Simulation summary

At the PW91 level, a (001) film of ScLuO3 (about 12 Å thick (on the ordered crystal's own axes)) shows an E_vac − E_VBM of 5.9 eV.
According to MACE-MPA-0 (machine-learned potential), ordered Al0.75In0.25N (Pm-3m) has an average volume per atom of 10 Å³/atom.
According to r2SCAN, the (110) surface of SnGe (F-43m) (4.3 Å film, hydrogen-capped) has an E_vac − E_VBM of 5.0 eV.
When Al3Ta (phase not stated) is measured, the work function is 3 eV (1500 K, approximate). According to r2SCAN, the D022 Al3Ta (100) surface (I4/mmm) (15.3 Å thick) has an E_vac − E_F of 4.4 eV.
According to PBE, GaAlSb2 (C2/m) (remark: doubtful) has an electronic density of states near the Fermi level (within about 0.4 eV) of 0.395 states/eV per atom.
At the LDA level, the Pb2Al2ZrCa (100) surface (I4mm) (4.3 Å thick) shows a surface energy of 1.0 J m⁻².
According to LDA, P substituting for S in a sheet of Pt3SSe5 (1 in 4) (remark: doubtful: it includes the strain energy of another functional's geometry) has an energy of substitution of 1.1 eV.
According to PBE+D3(BJ), the Cl_Te defect (site 1 of 3) in ZrHf2Se3Te3 (P3m1) (dopant: Cl, 16.7%) has an electronic density of states near the Fermi level (within about 0.4 eV) of 0.307 states/eV per atom.
According to SCAN, Nb substituting for Ti (site 1 of 2) in Ti4Si3Ge (Pmmm) (25% Nb) has an electronic density of states near the Fermi level (within about 0.4 eV) of 0.532 states/eV per atom.
At the PBEsol level, the C_Si⁰ defect in HfSiC2 (R3m) (28-atom supercell) shows an average displacement of first-nearest-neighbor atoms away from the defect site of -0.265 Å and a greatest distance moved by any host atom of 0.277 Å.
According to PBE+D3, a sheet of GaIn3TeSe3 (Cm) (2-layer) (remark: doubtful) has an electron affinity of 4.7 eV.
In the lab, bulk Ta2Se (P4/nmm) shows a band gap of 0 eV (a metal, no gap). According to rev-vdW-DF2, the Ta2Se (100) surface (P4/nmm) (6.7 Å thick) has a calculated E_gap of 0.0 eV.
According to MACE-MPA-0 (machine-learned potential), Al4CuRu (P4/mmm) has an average volume per atom of 17 Å³/atom.
According to PBE+D3(BJ), SbTaS2Se2 (P-6m2) has an enthalpy of formation of -0.4 eV per atom.
According to HSE06@PBE, the Zn2GeS4 (101) surface (I-42m) (4.7 Å thick) has a calculated minimum direct band gap of 4.084 eV.
According to PBEsol, the Zr_P⁰ defect (6-fold site) in ZrP2 (Pnma) (24-atom supercell) has a greatest distance moved by any host atom of 0.210 Å.
In the lab, AlNaGe (P4/nmm) shows a = 4.163, c = 7.415 Å (anti-PbFCl type, single crystal, single-crystal XRD). According to PBE, AlNaGe (P4/nmm) has an a-axis length of 4.191 Å, a lattice parameter c of 7.447 Å, a ρ of 3.113 g/cm3, an average nearest-neighbour interatomic distance of 2.811 Å and a shortest interatomic distance of 2.640 Å.
According to r2SCAN, the SnNiLaH2 (11-20) surface (P6_3/mmc) (6.7 Å thick) has an electronic density of states near the Fermi level (within about 0.2 eV) of 0.534 states/eV per atom.
According to PBEsol, V3TiO8 (Immm) has a total magnetic moment per atom of 0.2 μB per atom.
At the PBE level, As substituting for Te in a sheet of Al2TeSe (1 in 9) shows an a-axis length of 3.949 Å, a thickness d from the bottommost to the topmost atom of 5.036 Å, a mean dopant–neighbour distance over the 3 closest atoms of 2.421 Å and a relative change in area per atom of -0.132 %.
At the PET-OMat-S (machine-learned potential) level, the TiTaSi2 (11-20) surface (R-3m) (3.6 Å thick) shows a surface energy of 1.7 J m⁻².
At the r2SCAN level, SnGeBr2I2 (P2/m) shows a calculated widest band gap in the vicinity of the Fermi level of 1.916 eV and a calculated energy separation between the highest filled and lowest empty states of 1.916 eV.
According to r2SCAN, a sheet of Bi2OS2 has an electron affinity of 3.2 eV.
At the r2SCAN level, a sheet of TbLaTe6 (Amm2) (2 layers) (remark: not the ground state; doubtful: the cells may be in different spin or electronic states, so their differences needn't come from the stated change) shows an electronic density of states near the Fermi level (within about 0.2 eV) of 0.430 states/eV per atom and a DOS spin polarization near E_F of -49.10 %.
According to PBEsol, the (010) surface of Pd3P (Pnma) (3.7 Å film) has a surface energy of 1.6 J m⁻².
According to HSE06@PBE, the BaNCSCl (010) surface (P2_1/m) (9.1 Å thick) has a calculated E_gap of 5.2 eV.
According to HSE06@PBE, the LaSi2NbO8 (100) surface (I-4m2) (3.4 Å thick) has an electron affinity of 4.4 eV.
At the LDA level, Al2MgH8 (P-3m1) shows a calculated E_gap of 3.9 eV.
According to PBE, AlIn2Sc2N5 (Imm2) has a minimum optical phonon frequency ω_min at the Γ point (imaginary modes negative) of -197.4 cm^-1.
At the PBE level, the SnInAg (010) surface (Cm) (4.3 Å thick) shows a surface energy of 0.4 J m⁻².
According to r2SCAN, the Sn_Ge⁰ defect in GeSi2C2Sn (Cm) (36-atom supercell, referenced to the pure elements) has an E_f of 1.5 eV.
At the PW91 level, the TiS (11-20) surface (P-6m2) (11.2 Å thick) (remark: doubtful: it includes the strain energy of another functional's geometry) shows a surface energy of 1.7 J m⁻².